- Pt2HfS3Se3 (Cm, no. 8): r2SCAN+rVV10 electron band mass 0.47 m0
- SnPb4Se4Te(010) (Cm, no. 8), 4.3 Å thick film: HSE06 calculated energy band gap 1.84 eV [observed: bulk SnPb4Se4Te (alloy, Fm-3m): band gap = 0.14 eV (300 K, handbook value)]
- Bi2S3O12 (C2/c, no. 15), Zn substitutional on Bi (Zn_Bi), site fraction 1/4: HSE06 substitution energy E_sub 2.10 eV
- V2CGe(11-20) (R3m, no. 160), 8.8 Å thick film: LDA density of states within about 0.2 eV of the Fermi energy 0.784 states/eV per atom
- MoLiNa2O3F3 (R3, no. 146): CHGNet 0.3.0 (machine-learned potential) Voigt–Reuss–Hill shear modulus 16.03 GPa, Hill Young's modulus EH 42.41 GPa, elastic modulus C11 67.34 GPa, elastic modulus C12 30.90 GPa, elastic modulus C13 25.64 GPa, elastic modulus C33 61.97 GPa
- CuIn (P63/mmc), Cd substituting for In, 1 in 12: N12 (remark: doubtful: it includes the strain energy of another functional's geometry) substitution energy E_sub -0.04 eV
- potassium thallium copper chloride KTlCu2Cl4 (I222, no. 23), (010) facet, 11.0 Å thick film: r²SCAN ionization potential (IP) 5.90 eV
- intermetallic NbW3 (P4_2/mmc, no. 131): r²SCAN cell parameter a 5.120 Å, c 5.062 Å